r2SCAN+rVV10 gives Rb7Al6Si6 (Fmmm) an energy of formation of -0.08 eV per atom. r2SCAN predicts that triclinic Pd15MnAsS15 (P1) has an energy of formation of -0.46 eV per atom. HSEsol gives pyrochlore Zr2Bi2O7 a volume of 13.6 Å³ per atom. r2SCAN predicts that a neutral Co vacancy in tetragonal SnNi2Co2Mn2ScSb2 (I-4m2) has a change of the net moment by a vacancy of 2.28 μB. r2SCAN gives ThP2O7 (P21) a net moment of 0.00 μB per atom. r2SCAN+rVV10 predicts that a (21-31)-oriented rhombohedral B2SO6 surface (R32) has a surface energy of 0.24 J/m². HSE06 predicts that γ-Ca2SiO4 (Pnma) has a volume of 13.8 Å³ per atom. When it is measured, the volume is 13.72 Å³/atom (diffraction). LDA predicts that monoclinic MoGe2 (C2/m) has a net moment of 0.00 μB per atom. r2SCAN gives monoclinic Mo2NaO5 (C2/m) a shear modulus of 70 GPa and a Young's modulus of 177 GPa. r2SCAN predicts that tetragonal VBa3O5 (P4/ncc) has a volume of 17.6 Å³ per atom. r2SCAN predicts that orthorhombic Cu4V5 (Fmmm) has a net moment of 0.00 μB per atom. r2SCAN predicts that rhombohedral CrAg3Ge12Te16 (R3m) has a calculated band gap of 0.00 eV. r2SCAN+U gives hexagonal CoK2Si3O9 (P6_3/m) a calculated band gap of 1.72 eV. r2SCAN+rVV10 predicts that cubic Rh7Mg4Sb6 (Im-3m) has a density of 8.45 g/cm³, a cohesive energy of 4.39 eV/atom and a states at Fermi level of 0.256 per eV per atom. r2SCAN predicts that triclinic CdNa8Sb2O10 (P-1) (element: Na) has a binding energy of the loosest Na atom of 1.98 eV, a voltage for the loosest Na atom of 1.98 V, a volume that the loosest Na atom takes up of 9.4 Å³ and a change of the cell's net moment with one Na atom removed of 1 μB. RPBE gives the (301) surface of Zr5In4 (P4/mmm) an adsorption energy of O by RPBE of -3.39 eV. r2SCAN+rVV10 gives monoclinic InNaGeSe4 (P2_1) a calculated band gap of 1.93 eV. r2SCAN predicts that monoclinic AgHf6C4S4 (P2/m) has a shear modulus of 55 GPa and a Young's modulus of 140 GPa. r2SCAN predicts that Ba2LuNbO6 (Fm-3m) has a shear modulus of 94 GPa and a Young's modulus of 234 GPa. r2SCAN gives NaPt (P-6m2) a density of 10.97 g/cm³, an energy above competing phases of 101 meV/atom, a cohesive energy of 3.61 eV/atom and a states at Fermi level of 0.33 per eV per atom. r2SCAN predicts that rhombohedral Ta4Ni5O15 (R-3) has a net moment of 0.00 μB per atom. r2SCAN predicts that a (011)-oriented monoclinic Be2Ge2SbAs3 surface (C2) (remark: may be polar) has a surface energy of 0.94 J/m². r2SCAN predicts that rhombohedral Co4Ge3As (R3) has a volume of 12.3 Å³ per atom. r2SCAN predicts that orthorhombic Ga2ScY (Cmcm) (elements: metals) has an energy of the cheapest swap of two unlike atoms of 0.79 eV.